First-principles data

| compound | space group | system | functional | remark | result | experiment |
|---|---|---|---|---|---|---|
| TiFeIr4Zn2 | P4/mmm | - | r2SCAN with spin–orbit coupling | - | μ_orb of Ir (spins ∥ c) 0.032 μB; μ_orb of Ti (spins ∥ a) -0.014 μB; μ_orb of Fe (spins ∥ a) 0.109 μB; μ_orb of Ir (spins ∥ a) 0.026 μB | - |
| In0.1875Ga0.8125N/In0.0625Al0.9375N on GaN(0001) | - | - | HSE06 with spin–orbit coupling | this method failed a lab check: barrier for holes | VBO (In0.1875Ga0.8125N relative to In0.0625Al0.9375N) 0.680 eV | - |
| CdS | R3m | - | r2SCAN+rVV10 and r2SCAN | - | hole polaron effective mass 1.5 mₑ | - |
| Ba4Ti3O10 | Fmm2, No. 42 | Fe_Ti, 8c site (0, 0.14, 0.49), most favorable growth conditions for this defect | r2SCAN with HSE06 band edges | - | formation energy (E_F = E_g/2) 0.20 eV | - |
| Rb3Ce3CdS8 | R-3m, No. 166 | - | r2SCAN+rVV10 | - | average Bader volume of Rb 28.5 Å^3; average Bader volume of Ce 19.0 Å^3; average Bader volume of Cd 17.8 Å^3; average Bader volume of S 33.4 Å^3 | - |
| manganese mononitride | P63/mmc, No. 194 | - | r2SCAN | - | occupied Mn 3d band centre relative to E_F -3.58 eV; n(N 2p) per atom summed over filled states 4.4; occupied N 2p band centre relative to E_F -4.81 eV | - |
| Ca2CuZn2P3 | P63/mmc, No. 194 | hole carriers | HSE06 with spin–orbit coupling | - | maximum S²σ/τ at room temperature 7.7 ×10¹⁰ W/(m K² s); maximum S²σ/τ at 600 K 19 ×10¹⁰ W/(m K² s); maximum S²σ/τ at 900 K 30 ×10¹⁰ W/(m K² s) | - |
| LaCo2Ni3 | Cmmm | - | r2SCAN with spin–orbit coupling | - | μ_orb of La (spins ∥ a) -0.016 μB; μ_orb of La (spins ∥ b) -0.013 μB | - |
| Cu2GaAlTe4 | I-4, No. 82 | - | GW (G₀W₀@r2SCAN) | - | calculated electronic band gap 1.7 eV | Cu2GaAlTe4 (alloy, I-42d): band gap = 1.42 eV (nanostructure) |
| CoNi9Pt2 | P4/mmm | - | r2SCAN | - | V_zz at the Pt nucleus 0.19 ×10²¹ V/m²; Pt quadrupolar asymmetry parameter η_Q 0.00 | - |
| K2LiGaF6 | Fm-3m, No. 225 | Mg_Ga, Δμ at the growth limit of lowest defect ΔH_f | r2SCAN with HSE06 band edges | further charges may be stable | defect formation energy of the 0 charge state for E_F at the valence band edge 0.22 eV | - |
| V2OF5 | P1, No. 1 | - | r2SCAN+U | - | rms atomic displacement of vanadium per Cartesian direction at 0 K 0.038 angstrom; rms atomic displacement of oxygen per Cartesian direction at 0 K 0.060 angstrom; rms atomic displacement of fluorine per Cartesian direction at 0 K 0.063 angstrom | - |
| Yb2CuGe4O12 | P-1, No. 2 | - | r2SCAN | - | calculated SOC-corrected band gap 0.69 eV | - |
| Mg7Rh2Sn2 | Immm, No. 71 | - | r2SCAN | - | G 24.0 GPa; Young's modulus (Y) 64.0 GPa; A_U 1.8 | - |
| Ti3PoCl7 | P3m1, No. 156 | - | HSE06 | - | calculated smallest valence-to-conduction band separation at the same k-point 2.25 eV; calculated SOC-corrected band gap 1.95 eV | - |
| La3AuO6 | P2/m, No. 10 | T/K = 300 | r2SCAN | - | median mean free path (MFP) of heat-conducting phonons 6.2 nm; median speed of heat-carrying phonons 2.5 km/s; median τ_ph (heat carriers) 2.7 ps | - |
| Eu5(BO3)3F | Pnma, No. 62 | - | r2SCAN+U | - | Curie transition temperature 11 K; mean-field critical temperature 15 K; Weiss temperature θ_W 15 K; magnon bandwidth 1.9 meV; spin-wave exchange stiffness D 2.7 meV Å²; exchange stiffness 0.15 pJ/m | - |
| Sr3Cr2NbO9 | P-3m1, No. 164 | - | r2SCAN+U shifted to the HSE06 gap | - | ordinary refractive index at 589 nm 1.73; refractive index along the c axis at 589 nm 1.90 | - |
| Mn2CoIn | Imm2 | - | r2SCAN with spin–orbit coupling | - | magnetic anisotropy constant K 0.097 MJ/m³; magnetocrystalline anisotropy energy 0.012 meV per magnetic atom | - |
| Pd3PtAl3Si | R3, No. 146 | - | r2SCAN | - | V_zz at the Pt nucleus -3.75 ×10²¹ V/m²; Pt quadrupolar asymmetry parameter η_Q 0.00 | - |
| Ba3Cd2Sb4 | C2/m, No. 12 | - | r2SCAN with spin–orbit coupling | The undoped crystal's own electrons and holes change the coefficient by 10 μV/K or more up to 10²⁰ per cm³ at 300 K, up to 10²⁰ at 600 K and up to 10²¹ at 900 K, and the second set's often at heavier doping and lower temperature too. Those values, of which some even have their sign reversed, hang on the overlap, and on giving electrons and holes the same relaxation time. r2SCAN can close a real gap. HSE06 gives these bands no gap | Seebeck coeff. (intrinsic, 2nd most conductive direction, 300 K) -5 uV/K | - |
| Zr2RhAu | Amm2, No. 38 | 197Au Mössbauer parameters | r2SCAN | - | quadrupole splitting ΔE_Q of Au 3.40 mm/s; V_zz at the Au nucleus 32.0 ×10²¹ V/m²; Au quadrupolar asymmetry parameter η_Q 0.05 | - |
| InSbSe glass (atomic ratio In:Sb:Se = 15:5:80) | - | - | r2SCAN | - | low-frequency dielectric constant 13.869 | - |
| Sc2WO6 | P42/mnm, No. 136 | Nb_W, Δμ at the growth limit of lowest defect ΔH_f | r2SCAN with HSE06 band edges | further charges may be stable | defect formation energy of the -1 charge state for E_F at the valence band edge 2.50 eV | - |
| MgAu3Zn3 | R-3, No. 148 | - | r2SCAN | - | Au NQCC (absolute value) 231 MHz; Au NQR frequency ν_NQR (highest line) 118 MHz | - |
| ZrW2(111) grown on palladium tetrafluoride (100) | - | - | r2SCAN+rVV10 | - | potential step due to the interface dipole -7.59 eV | - |
| BaLaAuSi3 | Fmmm, No. 69 | - | r2SCAN | - | V_zz at the Au nucleus 39.7 ×10²¹ V/m²; Au quadrupolar asymmetry parameter η_Q 0.15; Au NQCC (absolute value) 525 MHz; Au NQR frequency ν_NQR (highest line) 263 MHz | - |
| Mn3FeCo4 | P4/mmm, No. 123 | - | r2SCAN | - | energy of the lowest plasmon mode 9.21 eV; bandwidth of hyperbolic dispersion 0.00 eV | - |
| Ba8Pd2Pt | C2/m, No. 12 | - | r2SCAN | - | A_U 4.1 | - |
| AlAs0.5P0.3125Sb0.1875–In0.4375Al0.5625P heterointerface, coherently strained to (001)-oriented GaAs | - | - | HSE06 with spin–orbit coupling | the electron barrier from the first layer into the second and hole barrier from the first layer into the second missed their lab checks | CBO (In0.4375Al0.5625P relative to AlAs0.5P0.3125Sb0.1875) 0.142 eV | - |
| PtCuAuIn | I-4m2, No. 119 | - | r2SCAN | - | V_zz at the Au nucleus 15.4 ×10²¹ V/m²; Au quadrupolar asymmetry parameter η_Q 0.00; Au NQCC (absolute value) 204 MHz; Au NQR frequency ν_NQR (highest line) 102 MHz | - |
| Ca4IrGa | C2/c, No. 15 | 193Ir Mössbauer parameters | r2SCAN | - | quadrupole splitting ΔE_Q of Ir -5.85 mm/s; V_zz at the Ir nucleus -37.9 ×10²¹ V/m²; Ir quadrupolar asymmetry parameter η_Q 0.00 | - |